{"compound": "ordered GaSe0.5S0.5", "space_group": "P2/m", "method": "optB86b-vdW", "calculated band gap Eg [eV]": 1.27}
{"compound": "MgO8Pd4", "space_group": "R-3m", "method": "HSE03+SOC", "remark": "doubtful", "calculated band gap Eg [eV]": 0.77}
{"compound": "CoNiPd2", "space_group": "I4/mmm", "method": "HSE12", "calculated band gap Eg [eV]": 0.00}
{"compound": "CuGaO3SSr2", "space_group": "P4/nmm", "system": "sheared by +3.6% between the [001] and [110] axes", "method": "PBEsol", "calculated band gap Eg [eV]": 0.76, "measured": "unstrained CuGaO3SSr2 (P4/nmm): band gap = 2.43 eV (powder, diffuse reflectance)"}
{"compound": "AlO8ScTa2", "space_group": "P2", "method": "WC", "calculated band gap Eg [eV]": 3.53}
{"compound": "ordered Al0.5Ga0.5S", "space_group": "Cm", "system": "lattice fixed to that of AlGaSe2", "method": "r²SCAN0", "calculated band gap Eg [eV]": 3.33}
{"compound": "AgCu4Ru2", "space_group": "R3m", "method": "r2SCAN", "calculated band gap Eg [eV]": 0.00}
{"compound": "TlMnBr3", "space_group": "Pm-3m", "system": "on the lattice of TlMnCl3", "method": "HSE06", "calculated band gap Eg [eV]": 3.88}
{"compound": "FeGaHfPd", "space_group": "I-4m2", "system": "sheared by +1.2% between the [001] and [110] axes", "method": "PBEsol", "calculated band gap Eg [eV]": 0.00}
{"compound": "Co5TaZn4", "space_group": "P4/mmm", "method": "r²SCAN+rVV10", "calculated band gap Eg [eV]": 0.00}
{"compound": "ordered Hg0.5Cd0.5S0.5Te0.5", "space_group": "R3m", "method": "HSE06", "calculated band gap Eg [eV]": 0.00}
{"compound": "ordered SnS1.5Se0.5", "system": "2D sheet", "method": "HSE06", "calculated band gap Eg [eV]": 1.88}
{"compound": "C4H6N2Te2Si", "space_group": "Pmmn", "system": "under 1 GPa", "method": "GW (G₀W₀@HSE06)", "calculated band gap Eg [eV]": 4.96}
{"compound": "FeHf2Ir", "space_group": "P4/mmm", "method": "PBEsol+SOC", "calculated band gap Eg [eV]": 0.00}
{"compound": "RuO4", "space_group": "C2/c", "system": "-1% biaxial strain in the (100) plane", "method": "GW (G₀W₀@r²SCAN)", "calculated band gap Eg [eV]": 4.76}
{"compound": "Bi2ClGdO4", "space_group": "P4/mmm", "system": "under biaxial strain of -3% in the (001) plane", "method": "LDA (VWN)", "calculated band gap Eg [eV]": 0.96, "measured": "unstrained Bi2ClGdO4 (P4/mmm): band gap = 2.34 eV (powder, diffuse reflectance)"}
{"compound": "Pd7Cu", "space_group": "Fmmm", "method": "HSE06", "calculated band gap Eg [eV]": 0.00}
{"compound": "CdF6Mo", "space_group": "R-3", "system": "lattice fixed to that of MgMoF6", "method": "HSE06", "remark": "doubtful", "calculated band gap Eg [eV]": 2.23}
{"compound": "Ba2GeO6Zr", "space_group": "P4/mmm", "system": "ordered P4/mmm structure with 67% unlike-atom pairs", "method": "N12", "calculated band gap Eg [eV]": 2.86}
{"compound": "Al6As5BP2", "space_group": "Imm2", "system": "under biaxial strain of -0.5% in the (001) plane", "method": "HSE06", "calculated band gap Eg [eV]": 1.46}
{"compound": "MnO8Re2", "space_group": "P-3m1", "system": "under biaxial strain of +1% in the (0001) plane", "method": "CAM-B3LYP", "remark": "not the ground state", "calculated band gap Eg [eV]": 6.49}
{"compound": "CdCsMg3P3", "space_group": "Pmm2", "method": "HSE06", "calculated band gap Eg [eV]": 1.95}
{"compound": "C7H3ClN2O2", "space_group": "P-1", "method": "DD-PBE0", "calculated band gap Eg [eV]": 5.30}
{"compound": "AgNaS4SnZn", "space_group": "I-4", "method": "WC", "calculated band gap Eg [eV]": 0.90}